DFT results

- hcp Lu, (0001) biaxial strain, ε = +1%: revPBE calculated electronic band gap 0.00 eV; vs measured: unstrained Lu (P63/mmc): band gap 0 eV (a metal, no gap)
- TiSiC2 in P3m1: PBEsol C13 136.5 GPa, C33 187.4 GPa, C44 71.88 GPa, ν_VRH 0.311, polycrystalline longitudinal sound velocity 8.847 km s⁻¹, polycrystalline transverse sound velocity 4.634 km s⁻¹
- L12 SnNi3: LDA (remark: doubtful: the average over energy may be far from the value at the Fermi level itself, and can even change the other way) DOS within ~0.2 eV of EF 0.659 states/eV per atom
- HfB2 in P6/mmm, lattice fixed to that of AlB2: r2SCAN e-ph resistivity at 300 K (I ∥ ab) 2.663 μΩ cm, ρc (phonon-limited, 300 K) 3.332 μΩ cm, electron-phonon coupling constant λ 0.105, conduction-electron mean free path at 300 K 76.00 nm; vs measured: unstrained HfB2 (P6/mmm): resistivity 10 μΩ cm; unstrained HfB2 (hexagonal, P6/mmm): resistivity 8.8 μΩ cm (298 K)
- SnAgAu2 in P-6m2: PBEsol C44 27.57 GPa
- wurtzite ZnO in P63mc, at 4 GPa: PBEsol bulk modulus B0 165 GPa; vs measured: ZnO (zincite, P63mc) at ambient pressure: bulk modulus 138.9 GPa (polycrystal, 298 K, isothermal, 99% dense, ultrasonic interferometry)
- rock salt NaBr, (110) biaxial strain, ε = -1.5%: PBEsol lowest zone-center optical phonon frequency (negative if imaginary) 135.7 cm^-1
- Hg2Ge in Fm-3m: MS2 calculated electronic band gap 0.00 eV